First-principles data

Mg₃WPt₁₂ in P4/mmm, No. 123 by r2SCAN meta-GGA → lattice parameter a 3.932 Å, c 15.74 Å, D_calc 17.73 g cm⁻³, nearest-neighbor distance averaged over all atoms 2.752 Å
NbSnPtTe₆ in R3, No. 146, -1% biaxial strain in the (0001) plane by r2SCAN+rVV10 → lattice parameter a 7.126 Å, c 17.81 Å, D_calc 7.455 g cm⁻³, nearest-neighbor distance averaged over all atoms 2.743 Å, minimum distance from Nb to its nearest neighbors 2.765 Å, largest Nb–ligand distance in the first coordination shell 2.799 Å
chalcopyrite AgAlSe2 in I-42d by HSE06 hybrid DFT → lattice parameter a 6.004 Å, c 10.97 Å, D_calc 4.917 g cm⁻³, nearest-neighbor distance averaged over all atoms 2.465 Å, minimum distance from Ag to its nearest neighbors 2.672 Å, largest Ag–ligand distance in the first coordination shell 2.672 Å [experiment: a = 5.968 Å, density 5.07 g/cm³ (chalcopyrite, X-ray)]
PbSn2ZnTe4 in Pmm2 by r2SCAN meta-GGA → lattice parameter a 4.413 Å, unit-cell edge length b 6.322 Å, c 9.172 Å, D_calc 6.622 g cm⁻³, nearest-neighbor distance averaged over all atoms 2.959 Å
Mn₃Co₂PtNi₂ in Fmm2, No. 42, +1.2% biaxial strain in the (001) plane by DFT (PBEsol) (remark: doubtful) → lattice parameter a 7.134 Å, unit-cell edge length b 7.208 Å, c 7.217 Å, D_calc 10.65 g cm⁻³, nearest-neighbor distance averaged over all atoms 2.484 Å, minimum distance from Pt to its nearest neighbors 2.527 Å
TiRu₆Si₅ in Cmmm, No. 65, +1% uniaxial strain along [010] by r2SCAN meta-GGA → lattice parameter a 4.126 Å, unit-cell edge length b 12.59 Å, c 5.859 Å, D_calc 8.670 g cm⁻³, nearest-neighbor distance averaged over all atoms 2.521 Å, minimum distance from Ru to its nearest neighbors 2.502 Å
CsScCdCl₆ in P312, No. 149 by HSE06 hybrid DFT → lattice parameter a 6.761 Å, c 7.727 Å, D_calc 2.730 g cm⁻³, nearest-neighbor distance averaged over all atoms 2.632 Å
Sr₇Bi₃O₂ in I4/mmm, No. 139 by DFT (PBEsol) → lattice parameter a 4.991 Å, c 28.34 Å, D_calc 5.984 g cm⁻³, nearest-neighbor distance averaged over all atoms 2.852 Å